SevenNet-l3i5 (machine-learned potential) gives Cs2Al2P2S (C2/m) (remark: without LO-TO splitting) a highest phonon wavenumber at q = 0 (without LO–TO splitting) of 391 1/cm. PBEsol gives KN3 (R-3m) (remark: without LO-TO splitting) a highest phonon wavenumber at q = 0 (without LO–TO splitting) of 2153 1/cm. In the lab, KN3 (I4/mcm) shows a highest zone-centre phonon of 2002 cm⁻¹ (infrared). MACE-MPA-0 (machine-learned potential) predicts that Sc3PtZn3Si2 (P-62m, No. 189) (remark: without LO-TO splitting) has a highest phonon wavenumber at q = 0 (without LO–TO splitting) of 249 1/cm. PET-OMat-S (machine-learned potential) predicts that V3B3C (Cmcm) (remark: without LO-TO splitting) has a highest phonon wavenumber at q = 0 (without LO–TO splitting) of 922 1/cm. PBEsol predicts that PtAg2Cu3 (Pmmm, No. 47) (remark: without LO-TO splitting) has a highest phonon wavenumber at q = 0 (without LO–TO splitting) of 218 1/cm. PBEsol gives Sr2TeH2 (I4/mmm, No. 139) (remark: without LO-TO splitting) a highest phonon wavenumber at q = 0 (without LO–TO splitting) of 892 1/cm. AM05 gives Ba2SrS3 (P-3m1) (remark: without LO-TO splitting) a highest phonon wavenumber at q = 0 (without LO–TO splitting) of 245 1/cm. PBEsol predicts that Sr8Ag (I4/mmm) (remark: without LO-TO splitting) has a highest phonon wavenumber at q = 0 (without LO–TO splitting) of 111 1/cm. PET-OMat-S (machine-learned potential) predicts that Pd3Ag2Sn (Cmmm, No. 65) (remark: without LO-TO splitting) has a highest phonon wavenumber at q = 0 (without LO–TO splitting) of 178 1/cm. PET-OMat-S (machine-learned potential) gives Na2InGaSe4 (I-4) (remark: without LO-TO splitting) a highest phonon wavenumber at q = 0 (without LO–TO splitting) of 232 1/cm. PBEsol gives Ti2VMo2 (R-3m, No. 166) (remark: without LO-TO splitting) a highest phonon wavenumber at q = 0 (without LO–TO splitting) of 269 1/cm. PBEsol predicts that V2MoMn (Fm-3m) (remark: without LO-TO splitting) has a highest phonon wavenumber at q = 0 (without LO–TO splitting) of 293 1/cm. PET-OMat-S (machine-learned potential) predicts that V5Mo2 (C2/m, No. 12) (remark: without LO-TO splitting) has a highest phonon wavenumber at q = 0 (without LO–TO splitting) of 264 1/cm. r2SCAN predicts that In5Te2Se2S (R3m, No. 160) (remark: without LO-TO splitting) has a highest phonon wavenumber at q = 0 (without LO–TO splitting) of 161 1/cm. PBEsol gives CoAgAl2 (P-3m1) (remark: without LO-TO splitting) a highest phonon wavenumber at q = 0 (without LO–TO splitting) of 356 1/cm. PET-OMAD-S+D3(BJ) (machine-learned potential) predicts that Sb2STe2 (P2/m, No. 10) (remark: without LO-TO splitting) has a highest phonon wavenumber at q = 0 (without LO–TO splitting) of 222 1/cm. PBEsol gives CaZnSn (Pnma, No. 62) (remark: without LO-TO splitting) a highest phonon wavenumber at q = 0 (without LO–TO splitting) of 209 1/cm. PBEsol gives Ag3SiTe4 (I-42m, No. 121) (remark: without LO-TO splitting) a highest phonon wavenumber at q = 0 (without LO–TO splitting) of 325 1/cm. PET-OMat-S (machine-learned potential) predicts that MnFe2Ge (F-43m, No. 216) (remark: without LO-TO splitting) has a highest phonon wavenumber at q = 0 (without LO–TO splitting) of 253 1/cm. MACE-MPA-0 (machine-learned potential) gives Sc3NiCu2 (Cmmm, No. 65) (remark: without LO-TO splitting) a highest phonon wavenumber at q = 0 (without LO–TO splitting) of 186 1/cm. rigid-ion Morse (force field) gives Sc2Zr2O7 (C2/m, No. 12) (remark: without LO-TO splitting) a highest phonon wavenumber at q = 0 (without LO–TO splitting) of 1133 1/cm. r2SCAN gives FePd2Au (P4/mmm, No. 123) (remark: doubtful: it relaxed to a cell whose proportions differ from the given one's by over 8%; without LO-TO splitting) a highest phonon wavenumber at q = 0 (without LO–TO splitting) of 234 1/cm. PET-OMAD-S (machine-learned potential) predicts that Sr2CaAg6 (P6/mmm, No. 191) (remark: without LO-TO splitting) has a highest phonon wavenumber at q = 0 (without LO–TO splitting) of 166 1/cm. PBEsol gives Si3CSn2 (Cm) (remark: without LO-TO splitting) a highest phonon wavenumber at q = 0 (without LO–TO splitting) of 776 1/cm. PBEsol predicts that ScAgSnS3 (Cmcm, No. 63) (remark: without LO-TO splitting) has a highest phonon wavenumber at q = 0 (without LO–TO splitting) of 339 1/cm. MACE-MPA-0 (machine-learned potential) gives Ru4Rh3Ni (P-6m2) (remark: without LO-TO splitting) a highest phonon wavenumber at q = 0 (without LO–TO splitting) of 251 1/cm. PBEsol gives Fe3Pt (I4/mmm) (remark: without LO-TO splitting) a highest phonon wavenumber at q = 0 (without LO–TO splitting) of 291 1/cm. rVV10 gives ZnBi2F12 (P-1) (remark: without LO-TO splitting) a highest phonon wavenumber at q = 0 (without LO–TO splitting) of 545 1/cm. PET-MAD-S 1.6 (machine-learned potential) gives ScNbC2 (P63/mmc, No. 194) (remark: without LO-TO splitting) a highest phonon wavenumber at q = 0 (without LO–TO splitting) of 626 1/cm. PBEsol predicts that Zr3TaSi2 (Fmm2, No. 42) (remark: without LO-TO splitting) has a highest phonon wavenumber at q = 0 (without LO–TO splitting) of 370 1/cm. SevenNet-l3i5 (machine-learned potential) predicts that Ti3Ir2NiInAl2 (Amm2, No. 38) (remark: without LO-TO splitting) has a highest phonon wavenumber at q = 0 (without LO–TO splitting) of 345 1/cm. PBEsol predicts that CaNiAsN (P4/nmm, No. 129) (remark: without LO-TO splitting) has a highest phonon wavenumber at q = 0 (without LO–TO splitting) of 780 1/cm.